Simulation summary

r²SCAN predicts that a neutral V_Mg center in zinc-blende magnesium selenide (32-atom host supercell) has a calculated largest spacing between adjacent energy levels near the Fermi level of 2.916 eV and a calculated energy gap between occupied and unoccupied states of 0.000 eV. In experiments on undoped MgSe (zinc blende, F-43m), the band gap is 4.05 eV (300 K).
LDA predicts that BN (boron nitride) (#187) has a formation energy per atom of -1.51 eV per atom. As measured, BN (hexagonal (graphite-like), P63/mmc) has a formation enthalpy of -254 kJ/mol.
LDA gives a Sn_In center (site 2 of 2) in bixbyite indium(III) oxide (1-in-16 replacement) a calculated largest spacing between adjacent energy levels near the Fermi level of 0.612 eV and a calculated energy gap between occupied and unoccupied states of 0.000 eV. In the lab, undoped In2O3 (cubic bixbyite, Ia-3) shows a band gap of 2.7 eV (single crystal, photoemission).
PBEsol predicts that Ru2Rh3Co3 (P3m1) has a lattice parameter a of 2.635 Å and a cell parameter along the c axis of 16.65 Å.
HSE06@PBE gives a N_O center (site 4 of 4) in Hf1 O8 Si2 Sn1 (#35) (1-in-16 replacement) a calculated largest spacing between adjacent energy levels near the Fermi level of 3.059 eV, a calculated energy gap between occupied and unoccupied states of 3.059 eV, a net μ_spin per cell of 1 Bohr magnetons and a maximum spin magnetic moment on a single atom of 0.292 Bohr magnetons.
PW91 predicts that Br1 Cl2 Cs1 Pb1 (#123) (remark: doubtful: it includes the strain energy of another functional's geometry) has an enthalpy of mixing ΔH_mix from the Pm-3m end members CsPbCl3 and CsPbBr3 of 2.379 meV per atom.
PBEsol gives the Ga2 In3 Sb5 (100) surface (#5) (20.1-Å-thick slab) a γ_surf of 0.63 J/m2.
Stillinger-Weber (force field) gives Cd6 Hg2 S1 Se1 Te6 (#160) a mean atomic volume of 31.9 A^3/atom.
PBE predicts that Te substituting for P in AlP (Imm2) (under +0.8% of biaxial strain in the (110) plane, 1 in 16) has a lattice parameter a of 3.910 Å, a cell parameter along the b axis of 3.924 Å, a cell parameter along the c axis of 5.550 Å, an average bond length at the dopant site (4 nearest neighbors) of 2.707 Å and a per-atom volume change ΔV/V0 of 0.903 %.
PBE+D3 gives the (110) surface of LiAg2Cd (Fm-3m) (4.7 Å film) an electron work function of 3.76 eV.
PBEsol predicts that the α-cadmium sulphate (100) surface (9.8-Å-thick slab) has a mean NN distance of 1.609 Å, a z_max − z_min of the slab's atomic positions of 8.883 Å and a shortest interatomic contact of 1.472 Å.
WC predicts that a sheet of Ti3WTe6S2 (remark: doubtful: the smearing may have much effect on the result) has a net magnetization of 0.00 Bohr magnetons per atom.
PET-MAD-S 1.6+D3(BJ) (machine-learned potential) predicts that Al2 I2 P2 Zn1 (#42) (remark: without LO-TO splitting) has a top zone-centre optical mode of 462 1/cm.
PBEsol predicts that the (010) surface of brookite (titanium dioxide) (4.6-Å-thick slab) has a calculated VBM–CBM gap of 3.32 eV. As measured, bulk TiO2 (brookite, Pbca) has a band gap of 3.0 eV.
PBE predicts that the Co1 Pd1 (11-20) surface (#166) (5.4-Å-thick slab) has a γ_surf of 1.67 J/m2.
PBEsol gives Hf3 N6 O1 Zr4 (#1) (large pair separation) (remark: doubtful: it includes the strain energy of another functional's geometry) a pair binding energy (negative = bound) of 0.274 eV.
PBEsol gives the (11-20) surface of GeS (R3m) (16.9 Å film) a valence band maximum below the vacuum level of 4.65 eV. Experiment gives GeS (orthorhombic (GeS-type, Pnma)) an ionisation energy of 5.7 eV (photoemission).
MACE-MPA-0 (machine-learned potential) gives Ag1 Cu3 O2 (#166) a bulk modulus B0 of 72 GPa.
PBEsol gives a (110) surface slab of W (tungsten) (thickness ~11 Å, Au replacing the outermost W atoms) an electronic density of states near the Fermi level (within about 0.2 eV) of 0.711 states/eV per atom.
PBEsol gives the Au1 Mn3 Pd2 (010) surface (#65) (12.0-Å-thick slab) an electron work function of 4.43 eV.
PBE gives vanadium on the tungsten site in Br1 S1 W1 (#216) (1-in-8 replacement) (remark: doubtful) a net μ_spin per cell of 1 Bohr magnetons and a maximum spin magnetic moment on a single atom of 0.532 Bohr magnetons.
PBE predicts that Ag1 Cr1 K3 O8 Se1 (#156) has a mean atomic volume of 17.0 A^3/atom.
r2SCAN+rVV10 predicts that the (111) surface of cubic diamond (carbon) (4.1-Å-thick slab passivated with hydrogen) (remark: doubtful: it includes the strain energy of another functional's geometry) has a surface energy referenced to the bulk and molecular H2 of -0.716 J/m2.
PET-OMat-S (machine-learned potential) predicts that W2MoGe2Si4 (C2/m) has a mean atomic volume of 14.2 A^3/atom.